[HSE06] SiTe (space group Cmc21), +1.5% uniaxial strain along [001]: computed lowest direct bandgap = 0.895 eV
[HISS] C12H4N2Se2 (space group P-1): computed lowest direct bandgap = 1.171 eV
[HSE06] Zn4NaAs3 (space group R-3m), [11-20] axis strained by +1.6%, remaining dimensions unchanged: computed lowest direct bandgap = 0.696 eV, E(ε) − E(0) = 1.691 meV atom⁻¹, σ (uniaxial, tension positive) = 1.858 GPa
[SCAN+rVV10] GaAlSc2N4 (space group Pm): computed lowest direct bandgap = 3.034 eV
[HSE06] HgAgRbS2 (space group I-4m2): computed lowest direct bandgap = 1.267 eV
[HSE06+D3] tetragonal CHN: computed lowest direct bandgap = 8.810 eV, harmonic mean of the directional hole effective masses = 2.882 mₑ
[AK13] PNO2F6 (space group C2/m), biaxial ε∥ = -1%, (001) plane: computed lowest direct bandgap = 3.331 eV
[HSE06+D3] GeIBr2 (space group C2/m), external pressure of 2 GPa: computed lowest direct bandgap = 3.269 eV, harmonic mean of the directional hole effective masses = 1.761 mₑ
[AM05] CdPbSSe (space group R-3m), fixed PbHgSSe cell: computed lowest direct bandgap = 0.799 eV
[PBE0] cesium bromodichloride (CsBrCl2) (space group P63/mmc): computed lowest direct bandgap = 4.685 eV
[HSE06+D3] InGaN2 (space group P-3m1): computed lowest direct bandgap = 1.934 eV [experimental value: In0.5Ga0.5N (alloy, wurtzite, P63mc): band gap = 1.75 eV (film, 295 K, optical absorption)]
[HSE06] Ca2Ta2O7 (space group Fd-3m), +1% uniaxial strain along [110]: computed lowest direct bandgap = 3.752 eV, E(ε) − E(0) = 0.984 meV atom⁻¹, σ (uniaxial, tension positive) = 2.673 GPa
[SOGGA11-X] Na2CsP (space group Pmmn): computed lowest direct bandgap = 2.321 eV
[LDA] Ti6Tl2O (space group Fm-3m) (remark: doubtful: the gap is so narrow that the bands may be crossed or inverted): computed lowest direct bandgap = 0.135 eV
[r2SCAN] Y2ZnSiN4 (space group I-42m), fixed ZnY2GeN4 cell: computed lowest direct bandgap = 1.895 eV
[HSE06] CaSb2O4 (space group I4/mmm), fixed CaIn2O4 cell: computed lowest direct bandgap = 2.416 eV